First-principles data

formula  space group  functional  result  expt.
Ba2Ru2Ga5  P4/mmm  r2SCAN  real part ε$_{1}$ of the complex permittivity for 633 nm light 7.5; Im(ε) at 633 nm 8.9  -
Tb2Ge2O7  P41212  r2SCAN  volume 13 A^3/atom  volume 13.32 Å³/atom (diffraction)
trigonal NbSeS  P-3m1  r²SCAN+rVV10  spectral width of the hyperbolic regime 0.00 eV; avg. Im ε$_{inter}$ for λ from 800 to 2500 nm 2.7  -
Ti4SiPN2  P-6m2  r2SCAN  shear modulus 119 GPa; E 297 GPa; Poisson's ratio ν 0.25; density 4.72 g/cm^3; bulk modulus 192 GPa; universal anisotropy index A^U 0.49  -
monoclinic NaGaS$_{3}$  P2$_{1}$  r2SCAN  nearest-neighbour S–S distance 2.06 angstrom; Ga–S nearest-neighbor distance 2.25 angstrom; Na–S nearest-neighbor distance 2.77 angstrom  -
C17H13N3OS  P21/m  r²SCAN+rVV10 shifted to the HSE06 gap  zero-frequency electronic refractive index 1.92; high-frequency dielectric constant 3.68; n at 589 nm 2.05; Δn (long-wavelength limit) 0.549; birefringence Δn at 589 nm 0.726; photon energy at which the direct absorption coefficient reaches 1 μm⁻¹ 2.72 eV  -
orthorhombic RbCuMgS$_{2}$  Cmme  r²SCAN+rVV10  E$_{form}$ -1.2 eV per atom  -
tetragonal LaNi$_{2}$Cu$_{4}$  I4/mmm  r2SCAN  La 5d contribution to N(E$_{F}$) in states per eV per La atom 0.72; La 4f contribution to N(E$_{F}$) in states per eV per La atom 0.069; Ni 3d contribution to N(E$_{F}$) in states per eV per Ni atom 0.55; Cu 3d contribution to N(E$_{F}$) in states per eV per Cu atom 0.087  -
ScInCrF6  C2  r²SCAN+U shifted to the HSE06 gap  refractive index n for 589 nm light polarised at 3° to the c axis 1.58; real part of the refractive index for E ∥ b at 589 nm 1.59; index of refraction at 589 nm approximately perpendicular to the bc-plane 1.60  -
RhPtBi2  Pm  r2SCAN  Bi 6p electron count per atom (filled states) 3.0; DOS-weighted average of E − E$_{F}$ over occupied Bi 6p states -3.74 eV  -
triclinic C$_{17}$H$_{20}$AlNS  P-1  r²SCAN+rVV10  magnitude of the Al quadrupole coupling constant 24.0 MHz; highest Al NQR frequency 7.15 MHz; EFG V$_{zz}$ (S) 16.5 ×10²¹ V/m²; EFG asymmetry (S) 0.67; magnitude of the S quadrupole coupling constant 27.8 MHz; highest S NQR frequency 14.9 MHz  -
HfCr2Al4  I4/mmm  r2SCAN  volume 16 A^3/atom  -
LaMnSbO  P4/nmm  r²SCAN shifted to the HSE06 gap  ordinary-ray index of refraction at a wavelength of 589 nm 3.62; real part of the refractive index for E ∥ c at 589 nm 3.58  -
Nb2VW8  C2/m  r2SCAN  Im ε$_{inter}$ at ħω = 0.5 eV 50; Im ε$_{inter}$ at ħω = 0.75 eV 36; Im ε$_{inter}$ at ħω = 1 eV 35; Im ε$_{inter}$ at ħω = 1.25 eV 34; Im ε$_{inter}$ at ħω = 1.5 eV 31; Im ε$_{inter}$ at ħω = 2 eV 24  -
monoclinic P$_{2}$O$_{3}$  P2$_{1}$/c  r²SCAN+rVV10 shifted to the HSE06 gap  n (λ = 589 nm, E nearly ⊥ ab) 1.77; real part of the refractive index for E ∥ b at 589 nm 1.87; refractive index for 589 nm light polarised at an angle of 6° to the a-axis 1.91  -
monoclinic Bi$_{2}$Pd(SeO$_{3}$)$_{4}$  P2$_{1}$/c  r²SCAN shifted to the HSE06 gap  zero-frequency electronic refractive index 1.99; high-frequency dielectric constant 3.98; n at 589 nm 2.04; Δn (long-wavelength limit) 0.078; birefringence Δn at 589 nm 0.087; Abbe no. 29  -